PET-MAD-S 1.6 (machine-learned potential) run on BGaAl₂Sb₄ [Cm] (remark: without LO-TO splitting) finished: highest phonon wavenumber at q = 0 (without LO–TO splitting) = 516 1/cm
SevenNet-0 (machine-learned potential) run on Sr2TiNbO6 [I4/m] (remark: without LO-TO splitting) finished: highest phonon wavenumber at q = 0 (without LO–TO splitting) = 670 1/cm
DFT-PBEsol run on PbPtSeTe [P4/mmm] (remark: without LO-TO splitting) finished: highest phonon wavenumber at q = 0 (without LO–TO splitting) = 177 1/cm
PET-OMat-S (machine-learned potential) run on VMoAs2 [P3m1] (remark: without LO-TO splitting) finished: highest phonon wavenumber at q = 0 (without LO–TO splitting) = 304 1/cm
MACE-MPA-0 (machine-learned potential) run on zinc tin trioxide [R32] (remark: without LO-TO splitting) finished: highest phonon wavenumber at q = 0 (without LO–TO splitting) = 630 1/cm
PET-MAD-S 1.6 (machine-learned potential) run on rutile-type zirconium(IV) oxide (remark: without LO-TO splitting) finished: highest phonon wavenumber at q = 0 (without LO–TO splitting) = 775 1/cm [experiment: ZrO2 (monoclinic, P21/c): highest zone-centre phonon 753 cm⁻¹ (powder, Raman spectroscopy)]
DFT-PBEsol run on WTiN [P3m1] (remark: without LO-TO splitting) finished: highest phonon wavenumber at q = 0 (without LO–TO splitting) = 612 1/cm
DFT-PBE run on α-scandium, under 3 GPa (remark: without LO-TO splitting) finished: highest phonon wavenumber at q = 0 (without LO–TO splitting) = 253 1/cm [experiment: Sc (P63/mmc) at ambient pressure: highest zone-centre phonon 230.5 cm⁻¹ (inelastic neutron scattering)]
SevenNet-l3i5 (machine-learned potential) run on GeSnSi₄N₈ [P1] (remark: without LO-TO splitting) finished: highest phonon wavenumber at q = 0 (without LO–TO splitting) = 951 1/cm
DFT-PBEsol run on tetragonal perovskite lead(II) titanate, under biaxial strain of +2% in the (001) plane, other dimensions fixed (remark: without LO-TO splitting) finished: highest phonon wavenumber at q = 0 (without LO–TO splitting) = 664 1/cm [experiment: unstrained PbTiO3 (tetragonal perovskite, P4mm): highest zone-centre phonon 626.8 cm⁻¹ (ceramic, 300 K, unpolarised Raman)]
DFT-PBEsol run on titanium monosilicide [Cmmm], uniaxially strained by -0.8% along [001] (remark: without LO-TO splitting) finished: highest phonon wavenumber at q = 0 (without LO–TO splitting) = 371 1/cm
DFT (LDA) run on fluorite-type nickel disilicide (remark: without LO-TO splitting) finished: highest phonon wavenumber at q = 0 (without LO–TO splitting) = 334 1/cm